Calculated properties

We ran PBEsol0+SOC on CdB2O4 (Cccm, no. 66) and found that its calculated band-gap energy is 5.6 eV.
When Sn2C3Si3 (Cmm2) is calculated with LDA (remark: without LO-TO splitting), the top zone-centre optical mode is 1238 1/cm.
When Y3GeS2 (P-3m1, no. 164) is calculated with GGA-PBEsol, the atomic volume is 22 Å³/atom.
We ran LDA on Sr2CN2F2 (P-3m1, no. 164) (remark: doubtful: it includes the strain energy of another functional's geometry) and found that its E_form is -2.4 eV per atom.
When SrHg3Ga (I4mm, no. 107) is calculated with r²SCAN, the ρ_calc is 9.922 g/cc, the average nearest-neighbor distance is 2.832 Å, the lattice parameter a is 4.719 Å, the unit cell dimension c is 11.41 Å and the average distance from the Hg site to its first coordination shell is 2.849 Å.
When LaInF6 (Fm-3m) is calculated with HSE, the lowest zone-centre optic mode frequency (negative when imaginary) is 26.73 1/cm.
We ran GGA-PBEsol on TiPdGe (P-6m2, no. 187) and found that its orientation-averaged ρλ product is 16.20 10⁻¹⁶ Ω m², its product of resistivity and electron mean free path in the ab plane is 31.06 10⁻¹⁶ Ω m², its c-axis resistivity–mean free path product is 8.280 10⁻¹⁶ Ω m², its ν_H is 0.324, its polycrystalline longitudinal elastic wave velocity v_l is 5.496 km/s and its transverse sound velocity v_t of the polycrystalline aggregate is 2.804 km/s.
When Ta6MoW3 (Amm2) is calculated with HSE (remark: without LO-TO splitting), the top zone-centre optical mode is 219 1/cm.
We ran TASK on MgGeN2 (P3m1, no. 156) (remark: doubtful) and found that its direction-averaged hole mass m_h (harmonic mean) is 1.011 m_e.
We ran AM05 on LiO (P42/mnm, no. 136) (uniaxially strained by +0.8% along [100]) (remark: without LO-TO splitting) and found that its top zone-centre optical mode is 863 1/cm. As measured, unstrained LiO (P63/mmc) has a highest zone-centre phonon of 790 cm⁻¹ (powder, Raman).
When RbNa2P (Pmmn, no. 59) is calculated with PBEsol+D3(BJ), the calculated band-gap energy is 0.4 eV.
When As2Se3 (C2/m, no. 12) (uniaxially strained by -1.5% along [100]) is calculated with PET-OMat-S+D3(BJ) (machine-learned potential), the lowest zone-centre optic mode frequency (negative when imaginary) is 55.88 1/cm.
We ran LDA on InAlPAs (P2221) and found that its calculated min. direct gap is 1.137 eV.
When Sr4SbCl5 (Immm, no. 71) is calculated with GGA-PBEsol, the transverse sound velocity v_t of the polycrystalline aggregate is 2.092 km/s and the θ_D^el is 219.8 K.
We ran RS-DDH on InGaBAlP4 (Pm, no. 6) and found that its calculated band-gap energy is 1.1 eV.
We ran LDA on HgSnAsSb (R3m, no. 160) and found that its atomic volume is 30 Å³/atom.
We ran SOGGA on Mo (Cccm, no. 66) and found that its density of electronic states g(E) within roughly 0.2 eV on either side of the Fermi level is 1.081 states/eV per atom.
When HfTiTa6Si4 (Amm2, no. 38) is calculated with PET-OMat-S (machine-learned potential), the atomic volume is 16 Å³/atom.
When Hf2W (I4/mmm, no. 139) is calculated with HSE, the atomic volume is 20 Å³/atom.
We ran GGA-PBEsol on Mg3Zn4O7 (R3m, no. 160) (under biaxial strain of +2% in the (0001) plane) (remark: without LO-TO splitting) and found that its top zone-centre optical mode is 627 1/cm.
We ran PET-OMAD-S (machine-learned potential) on CaCdC4N4S4 (C2, no. 5) and found that its lowest zone-centre optic mode frequency (negative when imaginary) is 58.29 1/cm.
We ran HSE on RhPt2Mg3 (P4/mmm) (remark: without LO-TO splitting) and found that its top zone-centre optical mode is 343 1/cm.
We ran HISS on SrCaSnO4 (Pmc21) (remark: doubtful) and found that its direction-averaged hole mass m_h (harmonic mean) is 2.572 m_e.
When Ga5P4Bi (R3m, no. 160) is calculated with LDA, the E_form is -0.3 eV per atom.
We ran HSE on Ti2Se3 (R-3c, no. 167) (under biaxial strain of -0.5% in the (0001) plane) (remark: doubtful) and found that its calculated band-gap energy is 0.8 eV.
We ran HSE on Na2MgCl4 (Cmmm, no. 65) and found that its calculated band-gap energy is 6.7 eV.
When Ir6Al2B (Fm-3m, no. 225) is calculated with PET-MAD-S 1.6 (machine-learned potential), the bulk modulus is 271 GPa.
When Y2PdAg (P4/mmm, no. 123) (under biaxial strain of -2% in the (110) plane) is calculated with HSE, the atomic volume is 22 Å³/atom.
We ran HSE on CuIn3As2Se2 (P-4m2, no. 115) and found that its calculated band-gap energy is 0.5 eV.
When LiLu2TaO6 (P21/c) is calculated with r²SCAN, the E_form is -3.4 eV per atom.
When Cs2ZnF4 (I4/mmm, no. 139) is calculated with LAK (remark: doubtful: it includes the strain energy of another functional's geometry), the E_form is -3.0 eV per atom.
We ran r²SCAN on Zr2RuSi2 (Immm, no. 71) (uniaxially strained by +0.5% along [001]) and found that its longest Si bond length in the first coordination shell is 2.411 Å and its mean lateral strain ε_lat is -0.098 %.